At the LDA level, HfTiMo2 (space group Fm-3m) shows a volume of 16.0 Å^3/atom.

At the vdW-DF3-opt2 level, Sc2InGaN4 (space group C2/m) shows an enthalpy of formation of -1.03 eV atom⁻¹.

At the HSE06 level, Rb2AgZrOF5 (space group I4mm, No. 107) shows a calculated VBM–CBM gap of 4.47 eV.

At the PET-OMat-S (machine-learned potential) level, Na2Ga2Se3Te (space group C2) shows a minimum optical phonon frequency ω_min at the Γ point (imaginary modes negative) of 43.85 cm-1.

At the r2SCAN level, ordered V2In0.5Al0.5C (space group P-6m2, No. 187) shows a calculated density of 6.114 g/cm3, a mean nearest-neighbour (NN) spacing of 2.217 angstrom, a length of lattice vector a of 2.949 angstrom, a lattice constant c of 13.33 angstrom and an avg. NN distance at the Al site (12 neighbors) of 2.844 angstrom.

At the BEEF-vdW level, ordered Ti0.5Hf0.5S0.5Se1.5 (space group P3m1, No. 156) shows a volume of 25.1 Å^3/atom.

At the vdW-DF-C09 level, 2H-GaS (+2.25% [0001] uniaxial strain) shows a volume of 21.9 Å^3/atom. In experiments on unstrained GaS (P63/mmc), the volume is 21.57 Å³/atom (diffraction).

At the r2SCAN level, KPO3 (space group R3m, No. 160) shows an enthalpy of formation of -2.22 eV atom⁻¹. Experiment gives KPO3 (monoclinic, P21/c) a formation enthalpy of -1246 kJ/mol.

At the r2SCAN level, Ca4Bi6O13 (space group Amm2) shows a length of lattice vector a of 7.230 angstrom, a b of 17.47 angstrom, a lattice constant c of 5.935 angstrom, a calculated density of 7.185 g/cm3 and a mean nearest-neighbour (NN) spacing of 2.149 angstrom. In experiments on it, a = 7.231 Å (powder X-ray diffraction, on the paper's own axes).

According to PBEsol, ordered In0.5Al0.5P0.5As0.5 (space group Pmm2, No. 25) (+3% isotropic strain within the (001) plane) has a strain energy of 12.18 meV atom⁻¹ and an average of the two in-plane principal stresses (tension taken as positive) of 2.651 GPa.

At the LDA level, Cu5Ge (space group P2/m, No. 10) shows a calculated VBM–CBM gap of 0.00 eV.

According to HSE06, Rb2ZnF6 (space group Fm-3m) (remark: doubtful: a missing or small moment may come from starting with too little spin, or none) has a DOS within ~0.2 eV of EF of 0.978 states/eV per atom.

According to r2SCAN+rVV10, Hg3MoN4 (space group Pmn21, No. 31) has an orientationally averaged effective hole mass (harmonic average) of 1.208 mₑ.

According to r2SCAN, ordered Sr0.5Ca1.5GeO4 (space group Pm, No. 6) (lattice fixed to that of SrCa3Sn2O8) has a minimum optical phonon frequency ω_min at the Γ point (imaginary modes negative) of -194.2 cm-1.

At the r2SCAN+D3(BJ) level, ZnSnF6 (space group P312) shows a volume of 12.5 Å^3/atom. In experiments on ZnSnF6 (R-3), the volume is 13.55 Å³/atom (diffraction).

At the r2SCAN level, BaN2 (space group C2/c, No. 15) (remark: without LO-TO splitting) shows a top zone-centre optical mode of 1636 cm-1.